anti-Th3P4-type Gd4Sb3: theory against experiment

Band gap. Calculations give 0.00 eV with DFT (r2SCAN) and 0.00 eV with r2SCAN+rVV10. In the lab it is 0 eV (anti-Th3P4 type (anti D7_3), metallic, no gap).

Formation energy. Calculations give -1.25 eV/atom with r2SCAN+rVV10 and -1.231 eV/atom with DFT (r2SCAN). Experiment gives -811.8 kJ/mol, or -1.202 eV/atom (formation enthalpy, powder, 300 K, calorimetry).